Calculated properties

Compound  Space group  Case  Theory  Vacuum work function [eV]  experiment
Pt$_{2}$Mo  -  (001)-cut slab, ≈12-Å-thick layer  PBEsol  5.57  -
LaCuAl3  I4mm  (100) surface, 6.5 Å film  PBE  3.78  -
TaS2  R-3m  sheet, 1 layer  r2SCAN+rVV10  5.11  TaS2 (P63/mmc): work function 5.6 eV
NiPdCo  #156  (11$\bar{2}$0) slab, 5.2 Å slab  PBEsol  4.63  -